Comparing methods with experiment: volume

C16H8Br6IS12 (P-1)
- calculated, r²SCAN+rVV10: 16.88 Å³/atom
- experiment: 17.43 Å³/atom (293 K, diffraction)

B2 YTl
- calculated, WC: 26.08 Å³/atom
- calculated, PET-OMAD-S (machine-learned potential): 26.02 Å³/atom
- calculated, PBE: 27.5 Å³/atom
- calculated, PBEsol: 26.08 Å³/atom
- calculated, LDA: 25.06 Å³/atom
- calculated, r2SCAN: 27.04 Å³/atom
- calculated, r²SCAN+rVV10: 26.74 Å³/atom
- experiment: 26.39 Å³/atom (diffraction)

C3H3Br2Cu2N3 (P63mc)
- calculated, r²SCAN+rVV10: 13.87 Å³/atom
- experiment: 14.46 Å³/atom (150 K, diffraction)

hexagonal TaB2
- calculated, LDA: 8.85 Å³/atom
- calculated, revTPSS: 9.02 Å³/atom
- calculated, PBEsol: 9.05 Å³/atom
- calculated, PBE0: 9.06 Å³/atom
- calculated, CHGNet 0.3.0 (machine-learned potential): 9.287 Å³/atom
- calculated, PBE: 9.222 Å³/atom
- calculated, vdW-DF3-opt2: 9.14 Å³/atom
- calculated, r2SCAN: 9.114 Å³/atom
- experiment: 8.93 Å³/atom (diffraction)

CuPtAsS2 (Cmc21)
- calculated, PBE: 17.93 Å³/atom
- calculated, r²SCAN+rVV10: 17.31 Å³/atom
- calculated, HSE06: 17.46 Å³/atom
- calculated, r²SCANh: 17.37 Å³/atom
- calculated, HISS: 17.27 Å³/atom
- calculated, r2SCAN: 17.5 Å³/atom
- calculated, PBEsol: 17.14 Å³/atom
- calculated, PET-MAD-S 1.6 (machine-learned potential): 17.61 Å³/atom
- experiment: 17.45 Å³/atom (diffraction)

K3PdH5 (P4/mbm)
- calculated, PBE: 18.03 Å³/atom
- calculated, r2SCAN: 17.34 Å³/atom
- experiment: 17.83 Å³/atom (diffraction)

K2Li(NH2)3 (P42/m)
- calculated, r2SCAN: 11.38 Å³/atom
- experiment: 11.52 Å³/atom (diffraction)

Ba4AgAuO6 (Cmcm)
- calculated, r2SCAN: 18.34 Å³/atom
- calculated, PET-OMAD-S (machine-learned potential): 17.94 Å³/atom
- calculated, PBEsol: 17.77 Å³/atom
- experiment: 18.22 Å³/atom (diffraction)

La4Ti3O12 (R-3)
- calculated, MACE-MPA-0 (machine-learned potential): 12.53 Å³/atom
- calculated, PET-OMat-S+D3(BJ) (machine-learned potential): 12.28 Å³/atom
- calculated, PBEsol: 12.06 Å³/atom
- calculated, r2SCAN: 12.32 Å³/atom
- calculated, HSE06: 12.22 Å³/atom
- calculated, r²SCAN+U: 12.35 Å³/atom
- calculated, PBE: 12.56 Å³/atom
- calculated, PET-MAD-S 1.6+D3(BJ) (machine-learned potential): 12.13 Å³/atom
- experiment: 12.33 Å³/atom (diffraction)

CeS2 (Pnma)
- calculated, r2SCAN: 22.51 Å³/atom
- experiment: 22.42 Å³/atom (diffraction)

C12N2F10 (C2/c)
- calculated, r²SCAN+rVV10: 11.07 Å³/atom
- experiment: 12.19 Å³/atom (298 K, diffraction)

covellite CuS (P63/mmc)
- calculated, PBE: 17.27 Å³/atom
- calculated, revPBE: 17.73 Å³/atom
- calculated, HSE06: 17.19 Å³/atom
- calculated, PBE0: 17.15 Å³/atom
- calculated, PET-MAD-S 1.6 (machine-learned potential): 16.79 Å³/atom
- calculated, r²SCAN+D3(BJ): 16.43 Å³/atom
- calculated, MACE-MPA-0 (machine-learned potential): 17.14 Å³/atom
- calculated, PBEsol: 16.36 Å³/atom
- experiment: 17.01 Å³/atom (diffraction)
- experiment: 16.82 Å³/atom (55 K, diffraction)
- experiment: 16.97 Å³/atom (diffraction)

Ni5Si2P3 (Pbca)
- calculated, r2SCAN: 12.28 Å³/atom
- experiment: 12.50 Å³/atom (diffraction)

HoBi2O4I (P4/mmm)
- calculated, PBEsol: 17.96 Å³/atom
- calculated, r2SCAN: 18.41 Å³/atom
- calculated, MACE-MPA-0 (machine-learned potential): 18.62 Å³/atom
- calculated, PBE: 18.86 Å³/atom
- experiment: 18.15 Å³/atom (diffraction)

K2AgVS4 (Fddd)
- calculated, HSE06: 27.06 Å³/atom
- calculated, PBE: 27.35 Å³/atom
- calculated, LDA: 23.37 Å³/atom
- calculated, PET-OMat-S+D3(BJ) (machine-learned potential): 24.92 Å³/atom
- calculated, PBEsol: 25.16 Å³/atom
- calculated, r²SCAN-L: 26 Å³/atom
- calculated, r2SCAN: 26.32 Å³/atom
- calculated, PBE0: 27.03 Å³/atom
- experiment: 26.18 Å³/atom (diffraction)

Eu2Pb (Pnma)
- calculated, r2SCAN: 34.13 Å³/atom
- experiment: 35.52 Å³/atom (diffraction)